Computed values

LDA predicts that Zn incorporated on the Al sublattice (site 2 of 2) in Cu<sub>15</sub>Al<sub>4</sub> (space group #123) (12.5% Zn-doped) has an electronic DOS in a window of about ±0.4 eV centered on the Fermi energy of 0.306 states/eV per atom.

LDA predicts that wurtzite CdTe (space group P63mc) (remark: doubtful: it includes the strain energy of another functional's geometry) has a formation enthalpy of -0.35 eV per atom. In the lab, CdTe (β, F-43m) shows a formation enthalpy of -100 kJ/mol.

PBEsol gives a (110) surface slab of ordered PtCd<sub>0.5</sub>Zn<sub>0.5</sub> (thickness t ≈ 8 Å) an electronic DOS in a window of about ±0.2 eV centered on the Fermi energy of 0.357 states/eV per atom.

PBEsol+D3 predicts that C incorporated on the N sublattice (site 4 of 8) in ordered Si<sub>0.5</sub>Ge<sub>2.5</sub>N<sub>4</sub> (space group #6) (1 out of 16) (remark: doubtful: it includes the strain energy of another functional's geometry) has a substitution energy of 3.17 eV.

LDA predicts that the (110) surface of V2MnFe (space group P4/mmm) (8.0 Å film) (remark: doubtful) has a vacuum work function of 4.60 eV.

LDA gives VFeCoAl (space group #216) a calculated band-gap energy of 0.00 eV.

r2SCAN gives neutral antisite Ge on the Sn sublattice in ordered Sn<sub>0.1</sub>Ge<sub>0.7</sub>Si<sub>0.2</sub> (space group #8) (40-atom host supercell) an avg. 1NN radial relaxation around the defect (+ outward, − inward) of -0.124 Å and a greatest distance moved by any host atom of 0.151 Å.

PBEsol gives the (100) surface of SiO<sub>2</sub> (space group #4) (thickness t = 8.7 Å) an E<sub>vac</sub> − E<sub>VBM</sub> of 8.28 eV. In the lab, SiO2 (amorphous) shows an ionisation energy of 9.4 eV.

PBEsol gives YSc<sub>2</sub>In<sub>3</sub>N<sub>6</sub> (space group #12) a volume per atom of 12.4 A^3/atom.

PBE predicts that the (100) surface of TaMn (space group Cmmm) (9.6 Å film) has a total magnetic moment per atom of 0.83 μ_B/atom.

MACE-MPA-0 (machine-learned potential) gives Si<sub>3</sub>CO<sub>8</sub> (space group #5) a G<sub>H</sub> of 48.31 GPa, a VRH Young's modulus of 97.48 GPa, a largest normal-mode wavenumber at the simulation cell's Brillouin-zone center of 1160 cm-1, a mixing energy relative to SiO<sub>2</sub> and CO<sub>2</sub> in the P41212 structure of 56.55 meV atom⁻¹, a Poisson's ratio from the Hill-averaged bulk and shear moduli of 0.009 and a longitudinal sound speed in the polycrystalline material of 6.225 km s⁻¹.

PBE predicts that neutral antisite Zr on the Hf sublattice (site 1 of 2) in ordered Hf<sub>0.5</sub>Zr<sub>0.25</sub>Ti<sub>0.25</sub>O<sub>2</sub> (space group #25) (24-atom host supercell) has an avg. 1NN radial relaxation around the defect (+ outward, − inward) of 0.015 Å and a greatest distance moved by any host atom of 0.021 Å.

PBEsol predicts that a neutral Cd vacancy defect in ordered Cd<sub>0.75</sub>Zn<sub>0.25</sub>S (space group #215) (32-atom host supercell) has an avg. 1NN radial relaxation around the defect (+ outward, − inward) of -0.135 Å and a greatest distance moved by any host atom of 0.156 Å.

SevenNet-0 (machine-learned potential) predicts that the (10-11) surface of corundum-type In<sub>2</sub>O<sub>3</sub> (space group #167) (thickness t = 4.6 Å) has a surface energy of 0.96 J m⁻².

PBEsol predicts that the (110) surface of chalcopyrite AgAlSe<sub>2</sub> (thickness t = 4.3 Å) has a calculated band-gap energy of 2.56 eV. In experiments on bulk AgAlSe2 (I-42d), the band gap is 2.7 eV (powder, diffuse reflectance).

PBE gives Mo substituting for Zr in ZrN (space group I4/mmm) (under -0.75% of biaxial strain in the (001) plane, 1 in 16) an electronic DOS in a window of about ±0.4 eV centered on the Fermi energy of 0.331 states/eV per atom.